Calculated properties

BaZrO₂ (11-20) [R3m, #160], 5.6 Å thick film
functional: RPBE
electron affinity (EA): 1.9 eV

ordered Sr₀.₅Ca₀.₅TiO₃ (100) [I-42m, #121], 5.4 Å thick film
functional: PBE
electron affinity (EA): 2.4 eV

In₂GaAsP₂ (010) [Cc, #9], 18.5 Å thick film
functional: LDA
electron affinity (EA): 4.5 eV

BiSb₃TeSe₅, ultrathin sheet
functional: PBEsol
electron affinity (EA): 4.9 eV

GeTiO₃, substitutional Sb impurity at the Ge site in a sheet, 1/6 substitution
functional: LDA
remark: doubtful
electron affinity (EA): 3.7 eV

In2CS [R3m], (11-20) surface, 7.7 Å film
functional: LDA
electron affinity (EA): 4.7 eV

tetragonal WO3 [P4/ncc], (100) surface, 5.2 Å film
functional: PBEsol
electron affinity (EA): 5.6 eV
measured: WO3 (P21/c): electron affinity = 6.4 eV

2H-SiC (10-10), H-passivated thin film, t = 13.3 Å
functional: PBE+D4
electron affinity (EA): 2.4 eV

ZnTiO₃ (010) [Pna2₁, #33], 10.2 Å thick film
functional: PBE
electron affinity (EA): 4.1 eV

Sc2TiSiO7 [Cm], (010) surface, 4.3 Å film
functional: PBEsol
electron affinity (EA): 2.1 eV

WSSe [P3m1], sheet, 1 layer
functional: vdW-DF-cx
remark: doubtful
electron affinity (EA): 4.0 eV

Ga₂AlSb₃ (100) [I-4m2, #119], 4.4 Å thick film
functional: PBE+D4
electron affinity (EA): 3.9 eV

InGa5Te6 [Cm], sheet, 1 layer
functional: optB88-vdW
electron affinity (EA): 3.7 eV

HfPtS₄ [P2/m, #10], ultrathin sheet, N = 2 layers
functional: rev-vdW-DF2
remark: doubtful: the cells may differ in a second way, such as a distortion that only some of them made, so their differences needn't come from the stated change
electron affinity (EA): 5.4 eV

2H-SnS2 [P-3m1], sheet, 2 layers
functional: PBEsol+D3(BJ)
electron affinity (EA): 5.3 eV
measured: SnS2 (P-3m1): electron affinity = 4.16 eV (single crystal, 300 K, slight surface contamination, possible band bending, XPS and IPES)

ordered Ga₀.₅Al₀.₅P (11-20) [R3m, #160], 3.9 Å thick film
functional: PBE
electron affinity (EA): 3.8 eV

zinc-blende CdO (110), 10.9 Å thick film
functional: optB88-vdW
electron affinity (EA): 5.5 eV

zinc-blende HfC [F-43m], (110) surface, 10.7 Å film
functional: PBE
electron affinity (EA): 3.0 eV

ordered Cd₀.₅Hg₀.₅S (100) [Pmn2₁, #31], 4.2 Å thick film
functional: r2SCAN
electron affinity (EA): 3.9 eV

Sb₂SSeTe [R3m, #160], ultrathin sheet, thickness 1 layer
functional: PBE+D2
remark: doubtful
electron affinity (EA): 4.9 eV

ordered Mg₀.₅Zn₀.₅O (010) [Cm, #8], 4.9 Å thick film
functional: LDA
electron affinity (EA): 3.8 eV

Y₂CH₂ (11-20) [P-3m1, #164], 3.6 Å thick film
functional: PBEsol
electron affinity (EA): 1.8 eV

rock-salt ZnO (110), 6.0 Å thick film
functional: PBEsol
electron affinity (EA): 5.2 eV
measured: ZnO (P63mc): electron affinity = 4.17 eV (conduction band minimum relative to vacuum)

rock-salt NaCl (110) [Fm-3m, #225], 6.0 Å thick film
functional: r2SCAN
electron affinity (EA): 1.6 eV
measured: NaCl (Fm-3m): electron affinity = 0.5 eV

Pb₃Se₂Te (100) [Immm, #71], 4.5 Å thick film
functional: PBE
electron affinity (EA): 3.5 eV

layered hexagonal AlN (10-10), 14.3 Å thick film
functional: PBE
electron affinity (EA): 2.7 eV
measured: AlN (phase not stated): electron affinity = 1.9 eV (clean surface, approximate)

ZrSi3O8 [Cmmm], (010) surface, 9.5 Å film
functional: HSE06@PBE
electron affinity (EA): 3.5 eV

alpha-GeSe [Pnma], sheet, 3 layers
functional: LDA
electron affinity (EA): 3.9 eV
measured: GeSe (Pnma): electron affinity = 4.27 eV (ionisation energy less the band gap)

ordered GaSe₀.₅S₀.₅ [R3m, #160], ultrathin sheet, thickness 1 layer
functional: PBEsol+D3(BJ)
remark: doubtful
electron affinity (EA): 3.8 eV

Sb₂S₃ [C2/m, #12], ultrathin sheet, thickness 1 layer
functional: LDA
electron affinity (EA): 5.0 eV

ordered Sn₀.₅Ge₀.₅Se₀.₂₅Te₀.₇₅ (010) [Cm, #8], 6.5 Å thick film
functional: HSE06@PBE
electron affinity (EA): 4.0 eV

ordered In₀.₅Ga₀.₅S [P6₃mc, #186], ultrathin sheet, thickness 1 layer
functional: r2SCAN
remark: doubtful
electron affinity (EA): 4.0 eV